C14H14B2CuN2O8S4 (P-1): calculated and measured properties

Volume
- calculated, r2SCAN+rVV10: 10.69 Å³/atom
- measured: 11.39 Å³/atom (298 K, diffraction)